Formula & Space group & Case & Method & Remark & Result & measured \\
\hline
Sc-Ru-Al compound Sc2RuAl & Fm-3m & (1 1 1)-oriented surface & r2SCAN meta-GGA & - & surface energy 1.6 J/m2 & - \\
potassium sodium arsenide (KNa2As) & Fm-3m & - & r²SCAN+rVV10 & - & net magnetic moment 0.0 μB/atom & - \\
SrRbAsO3 & P213 & - & DFT (PBEsol) & - & formation energy -2.0 eV/atom & - \\
HgSbAs & R3m & - & r²SCAN+rVV10 & - & shear modulus 10 GPa; Young's modulus 26 GPa & - \\
LaBi2Te4I & R3m & - & optB86b-vdW & - & energy above competing phases 102 meV/atom & - \\
ordered Zr0.2Ti0.8C & R-3m & - & r2SCAN meta-GGA & - & bulk modulus 252 GPa & - \\
hafnium zirconium nitride (Hf2Zr3N4) & P-3m1 & - & r2SCAN meta-GGA & - & width of the hyperbolic range of photon energy 0.00 eV; chroma C* 12; lightness L* 78; redness a* 2; yellowness b* 11; least plasma energy over polarisations 3.71 eV & - \\
KGeSb & Pnma & - & r²SCAN's bands fitted to HSE06's (with spin-orbit coupling) & - & band gap of the bands used, in HSE06 with spin-orbit coupling 1.66 eV & - \\
Pd7Mg5Li17Ge7Te4 & R3m & - & r²SCAN+rVV10 & - & contrast of the reflectance between polarisations at 633 nm 14 points; redness a* less yellowness b* 60 & - \\
Sr5As2O2 & Ima2 & - & r²SCANh & without LO-TO splitting & highest zone-center phonon frequency 421 cm-1 & - \\
Mg3K6As4S12 & I-43d & - & r²SCAN, quasi-harmonic to first order & - & mean linear thermal expansion at 300 K by r2SCAN 11.3 10⁻⁶/K; mean linear thermal expansion from 300 to 1000 K by r2SCAN 12.2 10⁻⁶/K; mean Grüneisen parameter at 300 K by r2SCAN 0.41; thermal pressure coefficient at 300 K by r2SCAN 0.54 MPa/K & - \\
Y-Cu-Ga compound YCuGa6 & P4/mmm & - & r2SCAN meta-GGA & - & shear modulus 32 GPa; Young's modulus 85 GPa & - \\
chromium rhodium oxide (CrRh3O6) & R3 & temperature: 300, mass of: Cr, mass: 69.7 & Boltzmann equation in r²SCAN, with Cr's mass set to 69.7 & - & mean width of the phonons, as a share of their frequency, at 300 K by the Boltzmann equation in r2SCAN, with one element's mass changed 0.40 %; share of the lattice thermal conductivity that is tunnelling between modes at 300 K by the Boltzmann equation in r2SCAN, with one element's mass changed 0.00 %; share of the heat-carrying phonons' scattering that is by four-phonon collisions at 300 K by the Boltzmann equation in r2SCAN, with one element's mass changed 2.0 %; free path beyond which half of the heat is carried at 300 K by the Boltzmann equation in r2SCAN, with one element's mass changed 197.4 nm & - \\
AlSeBr & P63mc & - & r²SCAN+rVV10 & - & net magnetic moment 0.0 μB/atom & - \\
lithium aluminum vanadium nitride (LiAl2VN4) & Pmn21 & - & r²SCAN, at 0 K, by one route & - & spontaneous polarisation 131.6 μC/cm² & - \\
lanthanum rhodium oxide (LaRh3O6) & Cmcm & - & r2SCAN meta-GGA & - & net magnetic moment 0.0 μB/atom & - \\
chalcopyrite lithium gallium telluride & - & gap: own, wavelength: 248, period: 100, width: 30, height: 150 & r²SCAN+rVV10, with independent particles & - & film's refractive index n at 248 nm 2.71; film's extinction coefficient k at 248 nm 1.82 & - \\
Zr5Cl4 & P-3m1 & (0001) surface & r2SCAN meta-GGA & - & surface energy 0.0 J/m2 & - \\
CuCaLiSiS4 & P21/c & - & r2SCAN meta-GGA & - & calculated least direct gap 2.79 eV & - \\
Cu3TeSe2 & Imm2 & (013) surface & DFT (PBEsol) & - & surface energy 0.4 J/m2 & - \\
ZrNb2WO20As4 & P4 & carriers: holes & HSE06 with spin-orbit coupling where it matters, at 300 K & - & density-of-states mass of the holes in HSE06 4.50 mₑ & - \\
Ba3SrGa4Al2O12Te & Cm & - & HSE06 hybrid DFT & - & calculated band gap 3.2 eV & - \\
In2KPTe2 & P-4m2 & temperature: 300 & Boltzmann equation in r²SCAN+rVV10 & - & mean lattice thermal conductivity at 300 K by the Boltzmann equation in r2SCAN 2.16 W/(m K); lattice thermal conductivity in r2SCAN with dispersion forces at 300 K in the worst direction 1.08 W/(m K); ratio of the lattice thermal conductivity in r2SCAN with dispersion forces at 300 K in the best direction to that in the worst 2.5; mean width of the phonons, as a share of their frequency, in r2SCAN with dispersion forces at 300 K 1.9 %; share of the lattice thermal conductivity that is tunnelling between modes at 300 K by the Boltzmann equation in r2SCAN 3.70 % & - \\
AuCu3-type Ga3Sc & - & (1 1 0)-oriented surface & r2SCAN meta-GGA & - & work function 4.1 eV & - \\
TiO2 (titanium dioxide) & C2/m & - & r2SCAN meta-GGA & - & shear modulus 46 GPa; Young's modulus 119 GPa & TiO2 (phase not stated): shear modulus 112 GPa, Young's modulus 280 GPa (typical, dense ceramic) \\
Mo4SiO8 & F-43m & gap: own, wavelength: 589, thickness: 500 & r²SCAN with independent particles and r²SCANh's gap & - & spread of the onset of absorption between polarisations 0.00 eV; absorption coefficient at 589 nm 0.00 per μm; limiting solar efficiency of a film 500 nm thick 16.4 %; electronic permittivity by independent particles 8.98 & - \\
thorium antimonide (Th3Sb4) & I-43d & - & HSE06 hybrid DFT & - & volume 30 Å³/atom & volume 29.51 Å³/atom (diffraction) \\
Mg3VS4 & I4/mmm & - & r²SCAN+rVV10 & - & bulk modulus 86 GPa & - \\
titanium vanadium ruthenium silicide (TiV10RuSi4) & I-42m & - & r2SCAN meta-GGA & - & density 6.18 g/cm³; energy above competing phases 50 meV/atom; cohesive energy 5.32 eV/atom; states at Fermi level 1.06 per eV per atom & - \\
La-In-Bi compound LaInBi2 & P21/m & (1 1 -2)-oriented surface & r2SCAN meta-GGA & - & surface energy 0.5 J/m2 & - \\
Lu-Y-Co compound LuYCo4 & Immm & - & r2SCAN meta-GGA & - & density 8.10 g/cm³; energy above competing phases 50 meV/atom; cohesive energy 4.68 eV/atom; states at Fermi level 0.27 per eV per atom & - \\
LiPdF5 & C2/c & (20-1) surface & r2SCAN meta-GGA & may be polar & surface energy 0.4 J/m2 & - \\